Calculated properties

Q: What does DFT-PBEsol give for Sc2In2GaN5 in R3m (+0.5% biaxial strain in the (0001) plane)?
A: The harmonic mean of the directional hole effective masses is 0.452 mₑ, the strain energy is 0.755 meV atom⁻¹ and the mean in-plane stress σ_∥ (positive = tensile) is 2.212 GPa.

Q: What does DFT-PBEsol give for Fe7Cr5Y in Imm2 (+1% isotropic strain within the (001) plane)?
A: The a is 4.702 Å, the lattice constant b is 8.188 Å, the c-axis lattice parameter is 8.115 Å, the mass density is 7.865 g/cm3, the average nearest-neighbor distance is 2.336 Å and the minimum first-shell distance around Cr is 2.157 Å.

Q: What does DFT-PBE give for Si7C in P-43m (+3% strain along [001], no Poisson relaxation)?
A: The density of states N(E) averaged over approximately E_F ± 0.2 eV is 0.052 states/eV per atom, the strain energy is 8.450 meV atom⁻¹ and the uniaxial stress (tension positive) is 5.188 GPa.

Task: estimate the DFT-PBE result for Al2GaSb3 in P3m1 (at 4 gigapascals) (remark: without LO-TO splitting).
Answer: highest-frequency Γ mode without LO–TO splitting 341 cm^-1

Task: estimate the DFT-PBE result for a 2D sheet of MoWS2Se2 (+2.25% in-plane biaxial strain).
Answer: VBM depth below vacuum 5.46 eV

Task: estimate the LDA (VWN) result for InAgAuPd in F-43m.
Answer: density of states N(E) averaged over approximately E_F ± 0.2 eV 0.315 states/eV per atom and average v_F 11.70 10⁵ m/s

Task: estimate the DFT-PBEsol result for hcp Ru in P63/mmc.
Answer: atomic volume 13.3 A^3/atom
Experiment gives Ru (P63/mmc) a volume of 13.57 Å³/atom (diffraction).

Q: What does WC give for fluorite-type CoSi2 (+1% isotropic strain within the (001) plane)?
A: The density of states N(E) averaged over approximately E_F ± 0.2 eV is 0.344 states/eV per atom and the average v_F is 7.452 10⁵ m/s.

Task: estimate the DFT-r2SCAN result for ZnPb2O3 in C2/m (using the Sn2ZnO3 cell parameters).
Answer: average nearest-neighbor distance 2.082 Å and average distance from the Pb site to its 4 nearest neighbors 2.295 Å

Q: What does DFT-PBEsol give for SnPbBa2O6 in P4/mmm (remark: doubtful)?
A: The density of states N(E) averaged over approximately E_F ± 0.2 eV is 0.046 states/eV per atom.

Q: What does DFT-r2SCAN give for Ba3BPO3 in P63/mmc (+1% biaxial strain in the (0001) plane)?
A: The strain energy is 1.792 meV atom⁻¹ and the mean in-plane stress σ_∥ (positive = tensile) is 1.264 GPa.

Task: estimate the EAM (force field) result for CuTi in P-6m2 (remark: doubtful: it relaxed to a cell whose proportions differ from the given one's by over 8%).
Answer: C44 37.00 GPa, Voigt-Reuss-Hill Poisson ratio ν_VRH 0.345, polycrystalline longitudinal sound velocity 4.794 km/s, polycrystalline shear wave velocity 2.334 km/s and Debye temperature from elastic constants 316.1 K
When Cu0.5Ti0.5 (alloy, amorphous) is measured, the Debye temperature is 326 K (calorimetric, melt-spun ribbon, from low-temperature T^3 term, pulse calorimetry). When CuTi (amorphous) is measured, the Poisson's ratio is 0.36 (293 K).

Q: What does MS2 give for Sn4S2SeTe in Pm?
A: The theoretical E_g^dir is 0.722 eV.

Q: What does DFT-PBE give for zinc-blende InP in F-43m (-2% isotropic strain within the (001) plane)?
A: The theoretical E_g is 0.71 eV.
Experiment gives unstrained InP (zinc blende, F-43m) a band gap of 1.34 eV (300 K).

Q: What does DFT-r2SCAN give for Zn3SeTe2 in P3m1 (-1% isotropic strain within the (0001) plane)?
A: The theoretical E_g is 1.15 eV.

Task: estimate the MACE-MPA-0 (machine-learned potential) result for RuAlO3 in Pm-3m (remark: not the ground state).
Answer: wavenumber of the lowest-lying optical phonon at the Brillouin zone centre (negative if imaginary) -334.1 cm^-1

Q: What does SevenNet-l3i5 (machine-learned potential) give for NiCo2Ag in I4/mmm?
A: The bulk modulus K is 181 GPa.

Q: What does DFT-r2SCAN give for Mn3PtRu2Sb3 in P3m1?
A: The total magnetic moment per atom is 1.11 μB per atom.

Task: estimate the PET-OMAD-S (machine-learned potential) result for ScLuN2 in C2/m.
Answer: Voigt–Reuss–Hill shear modulus 151.1 GPa and Young's modulus E in the Hill approximation 356.4 GPa

Task: estimate the rev-vdW-DF2 result for PdTe2 in P-3m1.
Answer: formation energy -0.33 eV per atom
Experimentally, it has a formation enthalpy of -75.75 kJ/mol (298.15 K, solution calorimetry).

Q: What does LDA (VWN) give for HfPt2Se6 in P-3m1?
A: The density of states N(E) averaged over approximately E_F ± 0.2 eV is 0.127 states/eV per atom.

Q: What does PBE0@PBE give for Cd2Ca2SbAsI2 in Fmm2?
A: The theoretical E_g^dir is 2.646 eV.

Q: What does optB86b-vdW give for ScSi2TaO8 in I-4m2 (-1% uniaxial strain along [001])?
A: The harmonic mean of the directional hole effective masses is 2.323 mₑ.

Q: What does r²SCAN+rVV10 give for NbTaPdSe6 in Cm (-1.5% isotropic strain within the (001) plane)?
A: The maximum first-shell Ta–neighbour separation r_max is 2.736 Å and the out-of-plane strain normal to (001) is 0.500 %.